Calculated properties

1. sillimanite (Al2SiO5), neutral missing aluminum atom (VAl) (4-fold site), 32-atom cell, from the pure elements: MACE-MPA-0 (machine-learned potential) E_form 12.7 eV
2. Ca3MgTe8 (R-3, #148): SevenNet-0 (machine-learned potential) E_f -0.9 eV atom⁻¹
3. MgHgS2 (P4/mmm, #123), (110) facet, 8.1 Å film: r²SCAN (remark: doubtful) density of states within about 0.2 eV of the Fermi energy 0.102 states/eV per atom
4. Al2CS (R3m, #160), (11-20) facet, 10.4 Å film: PBEsol (remark: doubtful: it includes the strain energy of another functional's geometry) surface energy γ 1.3 J/m²
5. MgZnO2 (Pmc21), (010) surface, 11.4 Å film: HSE06@PBE calculated Eg 3.7 eV [experimental value: MgZnO2 (alloy, P63mc): band gap = 4.5 eV (film)]
6. Ti2CuAl (P4/mmm, #123): PBEsol density of states within about 0.4 eV of the Fermi energy 1.007 states/eV per atom, Hill shear modulus 56.99 GPa, Hill-averaged Young's modulus 149.1 GPa, elastic stiffness c11 174.3 GPa, elastic stiffness c12 92.48 GPa, elastic stiffness c13 115.0 GPa
7. AlCl3 (C2/m), sheet, 2 layers: optB88-vdW E_vac − E_VBM 8.1 eV
8. Ga5AlN6 (Cm, #8): PBEsol volume 11 Å³/atom